Simulation summary

Fe3Si (triiron silicide) (Fm-3m)
functional: r2SCAN meta-GGA
computed band gap: 0.00 eV
observed: band gap = 0 eV (metallic, no gap)

MgF2 (magnesium fluoride) (P-31m)
functional: HSE06 hybrid DFT
computed band gap: 9.47 eV
observed: MgF2 (P42/mnm): band gap = 12.2 eV

Sc8Hf2N9 (R-3m)
functional: r2SCAN meta-GGA
computed band gap: 0.00 eV

MgAl2O4 (magnesium aluminate) (R3m)
functional: HSE06 hybrid DFT
computed band gap: 7.00 eV

CaZn2Sb2 (P-3m1), start: HSE06
functional: GW (G0W0@HSE06)
computed band gap: 0.68 eV
observed: band gap = 0.26 eV (polycrystal, thermal gap from the Seebeck maximum)

Hf12ZrN7 (R-3)
functional: r2SCAN meta-GGA
computed band gap: 0.00 eV

Hf2Zr2C3Bi2 (P-3m1)
functional: r2SCAN meta-GGA
computed band gap: 0.00 eV

K2CaTiO4 (Pbcm)
functional: HSE06 hybrid DFT
computed band gap: 4.97 eV